Formula, Symmetry, Case, Theory, Remark, Result, measured
ordered ScTa0.5Nb0.5O4, C2, -, LDA, -, effective mass of electrons 2.75 m0, -
CoPd, R-3m, "(11-20) surface, 9.2 Å film", MACE-MPA-0 (machine-learned potential), -, surface energy γ 1.7 J/m2, -
Al3N2As, Imm2, "neutral As-on-Al antisite defect (AsAl) (4-fold site), 30-atom cell, from the pure elements", PBE+D3, doubtful: it includes the strain energy of another functional's geometry, formation energy 2.4 eV, -
W2MoGe3Si3, Cm, -, PET-MAD-S 1.6 (machine-learned potential), -, volume per atom 14 Å³/atom, -
TiSnS3Se, P3m1, "neutral native S interstitial (S_i), 24-atom cell, from the pure elements", PET-OMat-S (machine-learned potential), doubtful: it includes the strain energy of another functional's geometry, formation energy 1.9 eV, -
Td-tungsten ditelluride, -, "2D form, 2 layers", r2SCAN, -, WF 4.5 eV, "WTe2 (Pmn21): work function 4.9 eV ((001) face, laser ARPES)"
vacancy-ordered double perovskite cesium tellurium chloride, Fm-3m, -, GW (G0W0 from PBE), -, computed E_gap 4.2 eV, "optical gap 3.15 eV (powder, 300 K, UV-vis absorption)"
Zr5ScGaTe2, Amm2, -, PBE, -, computed E_gap 0.0 eV, -
CuSn4, Ccce, -, PBEsol, -, electronic DOS in a window of about ±0.2 eV centered on the Fermi energy 0.428 states/eV per atom, -
ordered TiGe0.5Si1.5 (100), C2, 4.2 Å film, vdW-DF-cx, -, electronic DOS in a window of about ±0.2 eV centered on the Fermi energy 0.656 states/eV per atom, -
zinc metasilicate (ZnSiO3), C2/m, -, MACE-MPA-0 (machine-learned potential), -, formation enthalpy -2.2 eV/atom, ZnSiO3 (phase not stated): formation enthalpy -294.6 kcal/mol (298 K)
ordered W0.5Mo0.5Se0.25S1.75, Cm, "neutral S-site vacancy (VS) (site 1 of 7), 24-atom cell, from the pure elements", PET-OMat-S+D3(BJ) (machine-learned potential), -, formation energy 3.6 eV, -